MnCoTiSi2 in I-4m2; HSE12s; density of states within about 0.2 eV of the Fermi energy 0.220 states/eV per atom; spin polarisation near the Fermi level 18.87 %; largest atomic spin magnetic moment 3.609 μB
YIr2In in P6_3/mmc, [1-100] axis strained uniaxially by +1.5%; GGA-PBEsol; V/N 19 Å³ per atom
MgScSi6 in P4/mmm; SOGGA11; formation energy per atom 0.0 eV/atom
ordered Rb0.5Li0.5HBrCl in P1; r²SCAN; formation energy per atom -1.3 eV/atom
C5H10CdN4O4S2 in P212121; mTASK; calculated direct band gap 5.575 eV
Au5Cu3 in I4mm; LDA (VWN); density of states within about 0.2 eV of the Fermi energy 0.280 states/eV per atom
elemental phosphorus in Pa-3; rev-vdW-DF2; V/N 33 Å³ per atom [experimental value: P (Cmce): volume = 19.03 Å³/atom (293 K, diffraction)]
La6GdSe8 in Fm-3m; GGA-PBEsol; density of states within about 0.4 eV of the Fermi energy 0.833 states/eV per atom; spin polarisation near the Fermi level -39.58 %; largest atomic spin magnetic moment 6.867 μB
silicon(IV) selenide in Ibam, [100] axis strained uniaxially by -0.75%; HSE06+D3; calculated E_gap 2.9 eV [experimental value: unstrained SiSe2 (phase not stated): band gap = 2.4 eV]
V5IrSi2 in P-4m2; LDA (remark: doubtful: it includes the strain energy of another functional's geometry); formation energy per atom -0.7 eV/atom
LiNbPt2 in P4/mmm, -1% biaxial strain in the (001) plane; GGA-PBEsol; density of states within about 0.2 eV of the Fermi energy 0.593 states/eV per atom; direction-averaged in-plane stress σip (positive for tension) -2.430 GPa
Cd4MnS4Se in I-4, antiferromagnetic order between adjacent (110) planes; GGA-PBEsol; largest atomic spin magnetic moment 4.062 μB; ΔE vs. FM start -5.68 meV per Mn atom
CoAgCu2 in Pmm2; HSE; calculated E_gap 0.0 eV
Hg2GeSe4 in I-42m; SCAN0; calculated E_gap 2.1 eV [experimental value: Hg2GeSe4 (I-4): band gap = 1.17 eV (powder, UV-vis diffuse reflectance)]
C4H9NO3 in P212121; r²SCAN+D4; V/N 8 Å³ per atom [experimental value: volume = 7.80 Å³/atom (12 K, diffraction)]
Ni2Co4Al3 in P-3m1; HSEsol; V/N 12 Å³ per atom
CuIn3Sb2S2 in P-4m2; GGA-PBEsol; calculated E_gap 0.0 eV
MgAl2P2 in P63/mmc; HSE; calculated direct band gap 2.207 eV
CrCu4 in I4/m, in the unit cell of CrIr4; r²SCAN; magnetic moment per atom 0.8 Bohr magnetons per atom
manganous fluoride in I4/mmm; PBEsol+DMFT; largest lasting magnetic moment of any d shell in the paramagnetic regime 4.929 μB; max. d-shell μ_inst 4.936 μB
BaCrSe3 in Pm-3m; r²SCAN-L (remark: not the ground state); formation energy per atom -1.1 eV/atom
SnS3 in P4/nmm; GGA-PBEsol; density of states within about 0.2 eV of the Fermi energy 0.246 states/eV per atom; elastic stiffness constant C11 142.9 GPa; elastic stiffness constant C12 80.53 GPa; elastic stiffness constant C13 22.36 GPa; elastic stiffness constant C33 41.54 GPa; elastic stiffness constant C44 -1.34 GPa
Ag4Bi in C2/m; PET-MAD-S 1.6 (machine-learned potential); bulk modulus B0 83 GPa
Pt3TiTeSe7 in Cm; mBEEF; density of states within about 0.4 eV of the Fermi energy 0.160 states/eV per atom